Simulation summary

[DFT-r2SCAN] PbGeO3 (lead metagermanate) (Pm-3m, #221): volume = 11.4 Å³ per atom [expt.: PbGeO3 (R-3): volume 17.08 Å³/atom (293 K, diffraction)]
[DFT-PBE] BaSrAs2 (P212121): crystallographic density Dx = 4.40 g/cc, E_compound − E_competing phases = 61 meV/atom, atomization energy per atom = 3.38 eV atom⁻¹
[DFT-PBE] hexagonal tungsten carbide (P-6m2, #187): bulk modulus = 386 GPa [expt.: bulk modulus 383 GPa (ceramic, hot-pressed, 2.8 wt% W2C, about 1% porosity)]
[r2SCAN+U+rVV10] Cl2FTi (P4_2/mmc, #131): E_exf = 3.8 meV/Å²
[DFT-r2SCAN] LiLu3Au2In3 (P-62m): formation energy per atom = -0.70 eV atom⁻¹
[DFT-r2SCAN] Ti6IrGe (F4132): net magnetic moment μ = 0.00 μ_B/atom
[PBE+U] FeVF8 (P21): formation energy per atom = -2.81 eV atom⁻¹
[DFT-HSE06] K2GeF6 (P-3m1): calculated minimum direct band gap = 8.76 eV
[DFT-r2SCAN] Al3Co2 (P-3m1, #164): volume = 13.4 Å³ per atom
[r2SCAN0] BeO (P42/mnm): calculated band gap Eg = 10.56 eV [expt.: BeO (adamantine): band gap 10.5 eV (300 K)]
[r2SCANh] ordered SiSe0.5S1.5 (F222, #22): formation energy per atom = -0.67 eV atom⁻¹
[r2SCAN+rVV10] NaCl-type rubidium hydride: net magnetic moment μ = 0.00 μ_B/atom